Q: What does DFT (PBEsol) give for the corundum-type In2O3 (0001) surface (t_film = 4.9 Å)?
A: The ionisation energy is 5.65 eV.
As measured, In2O3 (Ia-3) has an ionisation energy of 8.15 eV.

Task: estimate the DFT (r2SCAN) result for a freestanding sheet of LaOBiS2.
Answer: ionisation energy 5.42 eV

Q: What does HSE06@PBE give for a sheet of SnPtS2Se2 in P2/m (1 layer)?
A: The ionisation energy is 6.55 eV.

Q: What does DFT (r2SCAN) give for a sheet of BiSbS2Te?
A: The ionisation energy is 6.23 eV.

Q: What does DFT (PBE) give for the (100) facet of stishovite (SiO2) in P4_2/mnm (t_film = 10.6 Å)?
A: The ionisation energy is 8.58 eV.
When SiO2 (amorphous) is measured, the ionisation energy is 9.4 eV.

Task: estimate the DFT (PBE) result for a sheet of Al4InGaSe6 (remark: doubtful).
Answer: ionisation energy 5.91 eV

Q: What does DFT (PBE) give for the (010) surface of orthorhombic MgSiN2 in Pna21 (16.2 Å film)?
A: The ionisation energy is 5.54 eV.

Task: estimate the DFT (PBE) result for the (100) surface of In3As2Sb in I-4m2 (8.9 Å film).
Answer: ionisation energy 4.66 eV

Q: What does DFT (r2SCAN) give for the tetragonal ZrMgLi2O4 (100) surface in I-4m2 (t_film = 8.4 Å)?
A: The ionisation energy is 5.52 eV.

Task: estimate the r²SCAN+rVV10 result for the (010) facet of arsenopyrite (FeAsS) (t_film = 5.6 Å) (remark: doubtful).
Answer: ionisation energy 5.17 eV

Task: estimate the hybrid DFT (HSE06) result for a freestanding sheet of monoclinic Sn2Ge2SSe3 in Pm (1-layer-thick film) (remark: doubtful).
Answer: ionisation energy 4.41 eV

Q: What does HSE06@PBE give for the monoclinic Ge5STe4 (010) surface in Cm (t_film = 8.2 Å)?
A: The ionisation energy is 4.83 eV.

Q: What does DFT (PBEsol) give for an In-on-Zr substitution in a sheet of ZrHfN2Cl2 (site fraction 1/4) (remark: doubtful)?
A: The ionisation energy is 6.81 eV.

Task: estimate the PW91 result for a freestanding sheet of GaS.
Answer: ionisation energy 6.32 eV

Q: What does PBE0@PBE give for a (110) thin film of InSb (thickness: approx. 11 Å)?
A: The ionisation energy is 5.13 eV.

Task: estimate the vdW-DF-cx result for a freestanding sheet of 3R-WS2 in R3m (1-layer-thick film).
Answer: ionisation energy 5.80 eV
Experiment gives WS2 (R3m) an ionisation energy of 5.74 eV (film, 1 layer).

Task: estimate the DFT (PBE) result for the (10-10) surface of 4H-SiC in P63mc (10.7 Å film, hydrogen-capped).
Answer: ionisation energy 4.98 eV

Q: What does DFT (LDA) give for a freestanding sheet of monoclinic Sn2GeS2Se4 in Cm (number of layers: 2) (remark: doubtful)?
A: The ionisation energy is 5.70 eV.

Q: What does HSE06@PBE give for the (10-10) surface of LiCl in P63mc (13.6 Å film)?
A: The ionisation energy is 8.51 eV.

Q: What does PBE+D3(BJ) give for a freestanding sheet of monoclinic TiHf4Se10 in C2/m (number of layers: 2)?
A: The ionisation energy is 5.31 eV.

Q: What does DFT (PBEsol) give for a freestanding sheet of InSbSeTe2 (remark: doubtful)?
A: The ionisation energy is 5.44 eV.

Task: estimate the PBE+D3 result for the tetragonal SnCO4 (100) surface in I-4 (t_film = 9.7 Å).
Answer: ionisation energy 8.44 eV

Task: estimate the HSEsol result for a freestanding sheet of Ga2ZnP2I2 (remark: doubtful: the step to a band edge, which was taken from another method's bands, may not hold here).
Answer: ionisation energy 6.18 eV

Task: estimate the DFT (PBEsol) result for the B1 ZnO (001) surface (t_film = 4.3 Å).
Answer: ionisation energy 5.27 eV
Experiment gives ZnO (P63mc) an ionisation energy of 7.92 eV.

Task: estimate the PW91 result for the monoclinic AlGaIn2Sb4 (010) surface in Cm (t_film = 4.5 Å).
Answer: ionisation energy 4.80 eV

Task: estimate the SCAN result for the monoclinic Al3GaPAs3 (010) surface in Cm (t_film = 8.0 Å).
Answer: ionisation energy 5.63 eV

Task: estimate the DFT (PBEsol) result for the rutile GeO2 (100) surface (t_film = 8.8 Å).
Answer: ionisation energy 8.44 eV

Task: estimate the DFT (PBE) result for the orthorhombic Al2GaPAs2 (010) surface in Imm2 (t_film = 18.0 Å).
Answer: ionisation energy 5.25 eV

Q: What does DFT (PBE) give for the monoclinic GeSi3 (010) surface in P2_1/m (d_slab = 7.8 Å, hydrogen termination)?
A: The ionisation energy is 4.86 eV.

Task: estimate the HSE06@PBE result for the rhombohedral NaNCO (11-20) surface in R3m (t_film = 8.6 Å).
Answer: ionisation energy 7.12 eV

Task: estimate the HSE03 result for the zinc-blende BSb (110) surface (t_film = 3.7 Å).
Answer: ionisation energy 5.24 eV

Q: What does PBEsol+D3(BJ) give for the trigonal ZnCdSSe (11-20) surface in P3m1 (t_film = 6.2 Å)?
A: The ionisation energy is 6.02 eV.